Calculated properties

r2SCAN gives CoCu2 [I4/mmm] (-1% biaxial strain in the (110) plane) a calculated band-gap energy of 0.00 eV.
revPBE+D3(BJ) predicts that In2GaSb3 [C2221] has a calculated band-gap energy of 0.00 eV.
WC predicts that HfWCSi [R3m, #160] (uniaxial strain ε = +1% along [1-100]) has a calculated band-gap energy of 0.00 eV.
AM05 gives CaH₁₂O₆I₂ [P321, #150] a calculated band-gap energy of 3.48 eV.
PBEsol gives a nanosheet of copper gallium telluride a calculated band-gap energy of 0.00 eV.
vdW-DF2 predicts that shandite (Ni₃Pb₂S₂) (under biaxial strain of +1% in the (0001) plane) has a calculated band-gap energy of 0.00 eV.
PBE+D3 gives SnGe3Si2N8 [Pm] a calculated band-gap energy of 2.22 eV.
PBE gives a sheet of V2MoReS8 a calculated band-gap energy of 0.00 eV.
r2SCAN0 predicts that Rb2Mg8YLuSb8 [C2/m] (-1% biaxial strain in the (001) plane) has a calculated band-gap energy of 1.61 eV.
Experimentally, Mg0.25Zn0.75O (alloy, wurtzite, P63mc) has a band gap of 3.8 eV (film, 300 K, optical absorption). GW (G0W0@PBEsol) predicts that ordered Mg₀.₂₅Zn₀.₇₅O [Amm2, #38] (uniaxial strain ε = -2% along [010]) has a calculated band-gap energy of 2.52 eV.
r2SCAN predicts that CaNb2O6 [P42/mnm] (-1.2% biaxial strain in the (001) plane) has a calculated band-gap energy of 2.49 eV.
As measured, TlBr (Pm-3m) has a band gap of 2.68 eV. HSE06 gives rock-salt TlBr [Fm-3m] a calculated band-gap energy of 2.86 eV.
r2SCAN+D3(BJ) predicts that NbWSe3Te [P3m1] has a calculated band-gap energy of 0.00 eV.
r2SCAN predicts that TiTaNbC₃ [I4mm, #107] (uniaxial strain ε = -1% along [110]) has a calculated band-gap energy of 0.00 eV.
PBE predicts that In4P2AsSb [P-4m2] (at 6 GPa) (remark: doubtful: the gap is so narrow that the bands may be crossed or inverted) has a calculated band-gap energy of 0.14 eV.
PBEsol predicts that FeRhGe [P-62m, #189] (+6.75% shear deformation between [11-20] and [1-100]) has a calculated band-gap energy of 0.00 eV.